Calculated properties

| Formula | Space group | Case | Theory | Remark | Result | lab value |
|---|---|---|---|---|---|---|
| C10H10Cl4N2Pt | C2/m, monoclinic | under 3 GPa pressure | HSE06+D3(BJ) | - | volume 10.2 Å³/atom | C10H10Cl4N2Pt (C2/m) at ambient pressure: volume 11.74 Å³/atom (173 K, diffraction) |
| Mn2AgAl3 | P4/mmm | -4.5% uniaxial strain along [001] | SCAN+rVV10 | - | net moment 0.84 μB/atom | - |
| chalcopyrite silver aluminum sulfide | - | - | DFT (r2SCAN) | - | calculated band gap 2.50 eV | band gap 3.19 eV (the energy of the direct band-edge exciton, at 300 K, by thermoreflectance spectroscopy, on a single crystal) |
| PbAu2Sb | P4/mmm, tetragonal | - | SevenNet-l3i5 (machine-learned potential) | - | volume 25.5 Å³/atom | - |
| In2GaAlN4 | Amm2 | - | hybrid DFT (HSE06) | - | onset of strong absorption (10 per μm) 3.568 eV; reflectance at 589 nm 18.57 %; refractive index at 589 nm 2.509; extinction coefficient at 589 nm 0.106; refractive index at 193 nm 2.667; extinction coefficient at 193 nm 0.802 | - |
| Mn2Zr Laves phase | - | FM | DFT (LDA) | - | volume 13.4 Å³/atom | - |
| Ru2VO6 | P42/mnm | - | DFT (r2SCAN) | - | volume 10.1 Å³/atom | - |
| Ba2GeSe4 | P21/m, monoclinic | under biaxial strain of +3% in the (100) plane | PET-OMAD-S (machine-learned potential) | - | volume 30.7 Å³/atom | unstrained Ba2GeSe4 (P21/m): volume 30.72 Å³/atom (diffraction) |
| C16H12O2Se9 | P-1, triclinic | - | rVV10 | - | volume 13.9 Å³/atom | - |
| Y4CPb2 | I4/mmm | - | DFT-PBEsol | - | shear modulus (Hill average) 40.93 GPa; Young's modulus (Hill average) 102.5 GPa; elastic constant C11 156.3 GPa; elastic constant C12 23.10 GPa; elastic constant C13 28.67 GPa; elastic constant C33 147.9 GPa | - |
| Al8Pd7Ag | Cm, monoclinic | - | DFT-PBEsol | - | calculated band gap 0.00 eV | - |
| Ba5AuZn4 | P4/mmm | +0.75% uniaxial strain along [100] | PET-MAD-S 1.6 (machine-learned potential) | - | volume 33.3 Å³/atom | - |
| C4N5Se3 | P-1, triclinic | under biaxial strain of -1% in the (001) plane | r²SCAN+rVV10 | - | volume 14.2 Å³/atom | - |
| Mg3Cd3S4Se2 | C2/m, monoclinic | - | hybrid DFT (HSE06) | - | energy of formation -1.03 eV/atom | - |
| Hf6Si2BC | C2/m, monoclinic | - | DFT (r2SCAN) | - | calculated band gap 0.00 eV | - |
| In3Ga2As3Sb2 | Imm2 | -1.5% uniaxial strain along [010] | MACE-MPA-0 (machine-learned potential) | - | energy relative to the unstrained cell 1.239 meV/atom; uniaxial stress, positive in tension -0.888 GPa | - |
| SnSc2TeSe4 | P1, triclinic | - | hybrid DFT (HSE06) | - | calculated band gap 1.51 eV | - |
| indium(III) telluride | Cmc21, orthorhombic | - | BEEF-vdW | - | volume 37.1 Å³/atom | In2Te3 (F-43m): volume 35.18 Å³/atom (diffraction) |
| Al2CuCo2IrMn2 | I222, orthorhombic | - | DFT (r2SCAN) | doubtful: it includes the strain energy of another functional's geometry | energy relative to the P-4m2 order with 100% unlike pairs -0.835 meV/atom | - |
| Cu6RuNi | P4/mmm, tetragonal | - | DFT-PBEsol | - | density of states within about 0.2 eV of the Fermi level 0.896 states/eV per atom | - |
| VRuFePt | Pmmm | - | PBEsol+SOC | doubtful | net moment 0.45 μB/atom | - |
| PtNiGe4 | P21212, orthorhombic | - | optB88-vdW | - | energy of formation -0.24 eV/atom | - |
| CdPb4S4Te | I4/m, tetragonal | +1% axial strain in the [100] direction | DFT (r2SCAN) | - | energy relative to the unstrained cell 0.523 meV/atom; uniaxial stress, positive in tension 0.666 GPa | - |
| GaB3NPAs2 | Cm, monoclinic | - | GFN1-xTB (tight binding) | - | lowest optical phonon at the zone centre (negative if imaginary) 127.8 cm⁻¹ | - |